Calculated properties

compound; space group; system; method; remark; result; lab value
Mo2RuCo; P4/mmm, no. 123; -; r2SCAN+SOC; -; calculated electronic band gap 0.00 eV; -
PtZr3S6Se2; R-3m; -; DFT (PBEsol); -; "C44 18.23 GPa; Poisson's ratio from the Hill-averaged bulk and shear moduli 0.265; longitudinal wave speed c_L in a polycrystal 3.743 km s⁻¹; transverse sound velocity v_t of the polycrystalline aggregate 2.116 km s⁻¹; θ_D from the mean sound velocity 249.2 K"; -
ordered Sn0.5Ge0.5Pb2; Cm, no. 8; -1% axial strain in the [010] direction; r2SCAN meta-GGA; -; cell volume per atom 37.2 Å³ per atom; -
PbBiSe2F; P4/nmm; -; DFT (PBEsol); -; "minimum optical phonon frequency ω_min at the Γ point (imaginary modes negative) 24.19 1/cm; absorption edge at α = 10 μm⁻¹ 1.088 eV; optical reflectance for 589 nm light 49.41 %; 589 nm refractive index 3.512; optical extinction coefficient at a wavelength of 589 nm 2.721; 193 nm refractive index 1.073"; -
MoFe2B4; Immm, no. 71; -; DFT (PBEsol); -; cell volume per atom 8.1 Å³ per atom; volume 8.47 Å³/atom (diffraction)
SrCaZnP2; Cmc21, no. 36; -2% equibiaxial strain in (001); DFT (PBEsol); -; "energy difference ΔE with respect to the unstrained lattice 7.094 meV/atom; average in-plane stress (tensile positive) -2.487 GPa"; -
Bi2GeO5; Cmc21, no. 36; -2.4% axial strain in the [010] direction; HSE06 hybrid DFT; -; calculated smallest direct gap 3.962 eV; Bi2GeO5 (orthorhombic, Cmc21): optical gap 3.35 eV (powder, nanostructure, from absorption edge near 370 nm, nanosheet microflowers, UV-vis diffuse reflectance)
HfCoGa2; Cmcm, no. 63; -1% equibiaxial strain in (100); DFT (PBEsol); -; cell volume per atom 14.5 Å³ per atom; unstrained HfCoGa2 (I4mm): volume 15.17 Å³/atom (diffraction)
ordered Sn0.5Si0.5O2; P312, no. 149; -1.5% equibiaxial strain in (0001); CHGNet 0.3.0 (machine-learned potential); -; cell volume per atom 19.5 Å³ per atom; -
Mo2C; Pnma; -; optB86b-vdW; doubtful: it includes the strain energy of another functional's geometry; E_form -0.16 eV atom⁻¹; Mo2C (phase not stated): formation enthalpy -10.9 kcal/mol (298 K)
MgBe7S5Se3; P3m1, no. 156; -; DD-r2SCANH; -; "absorption edge at α = 10 μm⁻¹ 6.244 eV; optical reflectance for 589 nm light 14.45 %; 589 nm refractive index 2.227; optical extinction coefficient at a wavelength of 589 nm 0.000; 193 nm refractive index 3.205; optical extinction coefficient at a wavelength of 193 nm 0.201"; -
CuO2; R-3m; -; r2SCAN+D3(BJ); -; "crystal density 5.466 g/cm^3; average distance from each atom to its closest neighbor 1.919 Å; lattice parameter along the a axis 2.903 Å; lattice parameter c 11.93 Å; d_min(Cu–any atom) 1.919 Å"; -
V3HgN2; P63/mmc, no. 194; -; r2SCAN meta-GGA; -; "crystal density 9.218 g/cm^3; average distance from each atom to its closest neighbor 2.156 Å; lattice parameter along the a axis 2.924 Å; lattice parameter c 18.57 Å; ⟨d_NN⟩ (Hg site, 12-fold coordination) 2.923 Å"; -
La3LuIn4; P4/mmm, no. 123; -; r2SCAN meta-GGA; -; density of states within about 0.2 eV of the Fermi energy 0.517 states/eV per atom; -
Ti2Nb2CN; P3m1; -; PET-OMAD-S (machine-learned potential); -; "polycrystalline shear modulus in the Voigt-Reuss-Hill approximation 43.21 GPa; modulus of elasticity (Hill average) 119.4 GPa; C11 326.2 GPa; C12 88.22 GPa; C13 97.95 GPa; C33 297.5 GPa"; -
ordered GaSe0.5S0.5; Cm, no. 8; -; rev-vdW-DF2; -; "harmonic average of the effective mass of holes over crystal directions 0.337 m_0; polycrystalline shear modulus in the Voigt-Reuss-Hill approximation 17.02 GPa; modulus of elasticity (Hill average) 41.75 GPa; Poisson's ratio from the Hill-averaged bulk and shear moduli 0.227; longitudinal wave speed c_L in a polycrystal 3.275 km s⁻¹"; -
AlSiSb; P-3m1; -; MACE-MPA-0 (machine-learned potential); -; "polycrystalline shear modulus in the Voigt-Reuss-Hill approximation 20.77 GPa; modulus of elasticity (Hill average) 55.57 GPa; C11 87.68 GPa; C12 40.80 GPa; C13 39.99 GPa; C33 97.59 GPa"; -
Cs2CrClBr5; I4mm; spins alternating (001) planes; MGGAC; -; magnetization M 0.00 μ_B/atom; -
wolframite-type gallium niobate; -; -; DFT (PBEsol); -; E_form -2.44 eV atom⁻¹; -
LaAlP2O6; R-3m, no. 166; under 10 GPa; mTASK; -; calculated smallest direct gap 4.308 eV; -
C6H21GaN3P; Cc, no. 9; -; optPBE-vdW; -; cell volume per atom 9.3 Å³ per atom; -
B8 aluminium phosphide; -; -; WC; -; "density of states within about 0.2 eV of the Fermi energy 0.162 states/eV per atom; Fermi velocity averaged over the Fermi surface 6.170 10⁵ m/s"; -
ZrTiVN4; Cmc21, no. 36; -; DFT-LDA; doubtful: it includes the strain energy of another functional's geometry; E_form -1.69 eV atom⁻¹; -
C10H12P2O4; P-1; -; r2SCAN+D3(BJ); -; cell volume per atom 10.5 Å³ per atom; -